Calculated properties

Q: What does AM05 give for A15 Nb3Ge [Pm-3n]?
A: The V/N is 16.6 Å3/atom.
As measured, it has a volume of 17.25 Å³/atom (diffraction).

Task: estimate the LDA result for Cs2MgGe3Se8 [P212121].
Answer: V/N 28.4 Å3/atom
When it is measured, the volume is 30.95 Å³/atom (293 K, diffraction).

Q: What does revTPSS give for CeCo3B2 [P6/mmm, no. 191]?
A: The V/N is 10.7 Å3/atom.
Experiment gives it a volume of 11.23 Å³/atom (diffraction).

Q: What does PBEsol, at 300 K with vibrations, on the crystal relaxed again in that give for rock-salt potassium bromide [Fm-3m, no. 225]?
A: The V/N is 36.5 Å3/atom.
When it is measured, the volume is 35.94 Å³/atom (diffraction).

Q: What does r2SCANh give for tetragonal barium dicarbide [I4/mmm, no. 139]?
A: The V/N is 23.1 Å3/atom.

Q: What does MS2 give for antifluorite Be2B [Fm-3m]?
A: The V/N is 7.9 Å3/atom.
As measured, it has a volume of 8.49 Å³/atom (diffraction).

Task: estimate the revPBE result for CuSO4 [Pnma] (remark: it relaxed far from the starting structure).
Answer: V/N 13.3 Å3/atom
In experiments on CuSO4 (Pnma), the volume is 11.30 Å³/atom (diffraction).

Q: What does AM05 give for Fe2B2O5 (iron(II) pyroborate) [P-1, no. 2]?
A: The V/N is 9.5 Å3/atom.

Task: estimate the PBEsol result for fcc palladium monohydride.
Answer: V/N 8.4 Å3/atom
Measurements on it find a volume of 8.12 Å³/atom (diffraction).

Q: What does r2SCAN-L give for K3Ta2AsS11 [Cc]?
A: The V/N is 25.2 Å3/atom.
Experimentally, it has a volume of 24.22 Å³/atom (100 K, diffraction).

Task: estimate the HSE06+D3 result for ZnAl2O4 spinel [Fd-3m].
Answer: V/N 9.2 Å3/atom
In the lab, it shows a volume of 9.44 Å³/atom (diffraction).

Task: estimate the HSE06 result for B2 NiAl [Pm-3m].
Answer: V/N 11.8 Å3/atom
In experiments on NiAl (Pm-3m), the volume is 11.96 Å³/atom (diffraction).

Task: estimate the RPBE result for body-centered cubic wolfram.
Answer: V/N 16.3 Å3/atom
Measurements on W (Im-3m) find a volume of 15.85 Å³/atom (298 K, diffraction).

Task: estimate the MACE-MPA-0 (a learned potential that was trained on PBE), at its own relaxed structure and not DFT's result for L12 FePd3.
Answer: V/N 14.8 Å3/atom

Q: What does MACE-MPA-0 (a learned potential that was trained on PBE), at its own relaxed structure and not DFT's give for orthorhombic diruthenium trisilicide?
A: The V/N is 13.9 Å3/atom.
Experiment gives it a volume of 13.45 Å³/atom (diffraction).

Task: estimate the B3LYP result for Rb5Li6B11O22 [C2, no. 5].
Answer: V/N 12.8 Å3/atom
In experiments on Rb5Li6B11O22 (C2), the volume is 12.34 Å³/atom (153 K, diffraction).

Q: What does HSE06 give for alpha-antimony dioxide?
A: The V/N is 13.0 Å3/atom.
As measured, it has a volume of 12.81 Å³/atom (diffraction).

Task: estimate the revTPSS result for Sm2Ti2O5S2 [I4/mmm].
Answer: V/N 15.3 Å3/atom
Experimentally, it has a volume of 15.22 Å³/atom (diffraction).

Q: What does r2SCAN0 give for NaBrO3 [P213]?
A: The V/N is 14.6 Å3/atom.
When NaBrO3 (P213) is measured, the volume is 15.09 Å³/atom (diffraction).

Task: estimate the RPBE result for hawleyite (cadmium monosulfide).
Answer: V/N 27.1 Å3/atom
Experiment gives it a volume of 24.81 Å³/atom (diffraction).

Q: What does r2SCAN give for LaTe3 [Cmcm]?
A: The V/N is 33.4 Å3/atom.

Task: estimate the MACE-MPA-0 (a learned potential that was trained on PBE), at its own relaxed structure and not DFT's result for rock-salt LiCl [Fm-3m].
Answer: V/N 17.4 Å3/atom
In experiments on LiCl (Fm-3m), the volume is 17.00 Å³/atom (diffraction).

Task: estimate the PBE0 result for Dy4GaSbS9 [Aea2].
Answer: V/N 21.9 Å3/atom
Experiment gives it a volume of 21.73 Å³/atom (293 K, diffraction).

Task: estimate the OFR2 result for ZrPd [Cmcm, no. 63].
Answer: V/N 18.7 Å3/atom

Q: What does PBE0 give for Nb4AlC3 MAX phase?
A: The V/N is 12.8 Å3/atom.

Q: What does B3LYP give for Ce3Ga3Ge2O10S3 [P-62c, no. 190]?
A: The V/N is 16.3 Å3/atom.

Q: What does r2SCAN+D4 give for orthorhombic zinc monoarsenide?
A: The V/N is 19.2 Å3/atom.
In the lab, it shows a volume of 19.46 Å³/atom (100 K, diffraction).

Task: estimate the r2SCANh result for sylvite (muriate of potash).
Answer: V/N 31.1 Å3/atom
Experiment gives it a volume of 30.94 Å³/atom (diffraction).

Q: What does revTPSS give for rutile-type zinc(II) fluoride?
A: The V/N is 11.8 Å3/atom.
Experimentally, it has a volume of 11.56 Å³/atom (293 K, diffraction).

Q: What does PET-OMat (a learned potential that was trained on PBE), at its own relaxed structure and not DFT's give for zinc-blende mercury(II) selenide?
A: The V/N is 30.8 Å3/atom.
When HgSe (F-43m) is measured, the volume is 27.98 Å³/atom (diffraction).

Task: estimate the HSE06 result for pyrite-type RuS2 [Pa-3].
Answer: V/N 14.6 Å3/atom
In experiments on it, the volume is 14.72 Å³/atom (diffraction).

Task: estimate the HSE06 result for orthorhombic osmium diboride.
Answer: V/N 9.0 Å3/atom
Measurements on it find a volume of 9.18 Å³/atom (diffraction).